formula, symmetry, system, functional, remark, calculated band gap [eV], measured
indium monotelluride, "P-6m2, No. 187", -, PBE0@PBE, -, 1.34, "InTe (tetragonal TlSe-type, I4/mcm): band gap 0.4 eV (77 K, scanning tunnelling spectroscopy)"
alpha-lead fluoride, "Pnma, No. 62", -, PBE0@PBE, -, 6.43, "PbF2 (CaF2 type, Fm-3m): band gap 5.0 eV (approximate)"
W3MnCo4P4, Pm, "+1.6% biaxial strain in the (010) plane, other dimensions held", DFT-PBEsol, -, 0.00, -
CdSiMoO6, P312, "+3.6% uniaxial strain along [1-100], other dimensions held", HSE06@PBE, -, 3.46, -
CaCl2-type calcium bromide, -, -, DFT-r2SCAN, -, 5.19, -
alpha-zinc thioaluminate, -, -, DFT-PBEsol, -, 2.36, band gap 3.42 eV (spinel)
ordered Na0.75Li0.25S, "P-3m1, No. 164", "biaxially strained by +2.4% in the (0001) plane, cell otherwise fixed", mBJ, -, 2.64, -
TiCoCu2, Pmmm, +0.75% uniaxial strain along [100], WC, -, 0.00, -
Ga8Te2Se3S3, "P3m1, No. 156", -, HSEsol, -, 1.24, -
NbTiCN, "P4/mmm, No. 123", in the unit cell of HfNbCN, LDA (VWN), -, 0.00, -
Zr2SrBaO6, "Amm2, No. 38", space group Cm before optimization, HSE06@PBE, -, 5.07, -
ordered Si0.125Ge0.875, "Cm, No. 8", ε_biax = +2% in the (010) plane, DFT-r2SCAN, doubtful: the gap is so narrow that the bands may be crossed or inverted, 0.02, -
NbBiPb2O6, "P4/mmm, No. 123", at a pressure of 2 GPa, DFT-r2SCAN, -, 0.00, -
TaBa2ScO6, "Pmm2, No. 25", -, DFT-HSE06, -, 2.48, "TaBa2ScO6 (Fm-3m): band gap 4.66 eV (powder, diffuse reflectance)"
CuZn6O7, Imm2, -, DFT-PBE, -, 0.00, -
ordered CdS0.5Se0.5, "Pmc21, No. 26", -, WC, -, 0.72, -